First-principles data

LiAs3O8 (space group C2/m) / MACE-MPA-0 (machine-learned potential) / V/N 12.5 A^3/atom
Ta5Mn4Ni (space group P4/mmm), +1% (001) biaxial strain / GGA-PBEsol / V/N 14.0 A^3/atom
Ba3SrCu2O6 (space group C2) / r²SCAN / V/N 16.5 A^3/atom
Sc2GaSb (space group Cmcm), -3.6% uniaxial strain parallel to [001] / GGA-PBEsol / V/N 21.7 A^3/atom
CsRbK4Br6 (space group C2/m) / GGA-PBEsol / V/N 37.8 A^3/atom
Cd5ZnS2Te4 (space group Cm), +1.5% (001) biaxial strain / GGA-PBEsol / V/N 30.2 A^3/atom
mercury(II) telluride (space group P63/mmc), at 1 GPa / GGA-PBEsol / V/N 32.7 A^3/atom; vs lab value: HgTe (F-43m) at ambient pressure: volume 33.70 Å³/atom (diffraction)
SrGe2Br6 (space group C2/m) / rev-vdW-DF2 / V/N 32.0 A^3/atom
HfZr3Ti3Tl (space group P3m1) / r²SCAN / V/N 20.8 A^3/atom
Ti8V (space group I4/mmm) / GGA-PBEsol / V/N 16.1 A^3/atom
Ni3AgSn2Sb (space group Cm), +1.5% (100) biaxial strain / HSE / V/N 17.4 A^3/atom
1T-TiSe2 (space group P-3m1), at 4 GPa, started as P-3c1 / r2SCAN+D3(BJ) / V/N 20.0 A^3/atom; vs lab value: TiSe2 (P-3m1) at ambient pressure: volume 21.60 Å³/atom (diffraction)
SiSn (space group I-4) / GGA-PBEsol / V/N 26.6 A^3/atom
PbZn2O3 (space group Immm) / r²SCAN / V/N 12.6 A^3/atom
TiHf2NbO8 (space group Cm) / GGA-PBEsol / V/N 13.0 A^3/atom
SnSi4C (space group Imm2), -3.6% (001) biaxial strain / GGA-PBEsol / V/N 17.6 A^3/atom
Cd4HgS4Te (space group Cm) / SevenNet-0+D3(BJ) (machine-learned potential) / V/N 27.0 A^3/atom
SnGe3Pb6 (space group I-4m2) / GGA-PBEsol / V/N 34.7 A^3/atom
YFeB (space group P4/nmm) / DFT-LDA (remark: doubtful) / V/N 15.1 A^3/atom
Pt6GaGe (space group I-42m), +1.6% biaxial strain in the (001) plane / PET-OMat-S (machine-learned potential) / V/N 15.6 A^3/atom
A-type yttrium sesquioxide, -3.6% uniaxial strain parallel to [1-100] / GGA-PBEsol / V/N 13.2 A^3/atom; vs lab value: unstrained Y2O3 (Ia-3): volume 14.87 Å³/atom (diffraction)
SrCaY4O8 (space group Amm2), -2.4% (001) biaxial strain / PET-OMAD-S (machine-learned potential) / V/N 13.7 A^3/atom
CsCl-type TiRu / SCAN / V/N 14.2 A^3/atom; vs lab value: volume 14.47 Å³/atom (diffraction)
Ta5Nb2 (space group I4/mmm), -3% (001) biaxial strain / PET-OMAD-S (machine-learned potential) / V/N 17.3 A^3/atom
Li3CuBr6 (space group R3) / GGA-PBEsol / V/N 22.2 A^3/atom
BeCdHgS3 (space group P3m1) / MACE-MPA-0 (machine-learned potential) / V/N 22.3 A^3/atom
layered LiCrO2 (space group R-3m), -0.8% uniaxial strain along [0001] / r²SCAN (remark: not the ground state) / V/N 8.7 A^3/atom; vs lab value: unstrained LiCrO2 (R-3m): volume 8.76 Å³/atom (diffraction)
NiCo6Ge (space group P-6m2) / r²SCAN / V/N 11.0 A^3/atom
Ru3Co2 (space group I4/mmm), +1.2% uniaxial strain along [001] / PET-OMat-S (machine-learned potential) / V/N 12.7 A^3/atom
Cr2TaNbC4 (space group R-3m), R-3m-type order, 20% pairs of dissimilar atoms / GGA-PBEsol / V/N 9.7 A^3/atom
BaAl2ZrO6 (space group P21/c) / r²SCAN / V/N 13.7 A^3/atom
TaPtSi (space group Pnma), -0.75% (001) biaxial strain / HSE12 / V/N 14.9 A^3/atom